Calculated properties

With DFT-PBEsol, we obtain for Y3TlSi (Pm-3m) a V/N of 30 Å³/atom.

Calculations on Sn4GeSi4C3 (Cm, monoclinic) with DFT-PBE yield a V/N of 19 Å³/atom.

Measurements on GeI2 (P-6m2) find a volume of 32.94 Å³/atom (diffraction). Calculations on CdI2-type GeI2 (P-3m1) with r2SCAN+rVV10 yield a V/N of 36 Å³/atom.

Calculations on ZrTiO4 (Pmc21) with DFT-PBEsol yield a V/N of 18 Å³/atom.

Calculations on SrCdAlSi2 (P3m1, trigonal) with PET-OMat-S (machine-learned potential) yield a V/N of 24 Å³/atom.

With DFT-r2SCAN, we obtain for Ge5Si (Imm2, orthorhombic) a V/N of 22 Å³/atom.

Calculations on sodium tetraselenophosphate (P-421c, tetragonal) with revPBE yield a V/N of 27 Å³/atom.

In the lab, BiF3 (Fm-3m) shows a volume of 12.09 Å³/atom (295 K, diffraction). With DFT-r2SCAN, we obtain for bismuth fluoride (Pm-3m, cubic) a V/N of 23 Å³/atom.